Calculated properties

AuAg4Zn4 (#139) / GGA-PBEsol / atomic volume 15 Å^3/atom
alpha-Pt2Si / r2SCAN+D3(BJ)-ATM+SOC / atomic volume 15 Å^3/atom [experiment: volume 15.49 Å³/atom (diffraction)]
SnMo2Se2Te4 (#156) / rVV10 / atomic volume 27 Å^3/atom
MoPd8 (#139), under biaxial strain of -0.75% in the (001) plane / GFN1-xTB (tight binding) / atomic volume 16 Å^3/atom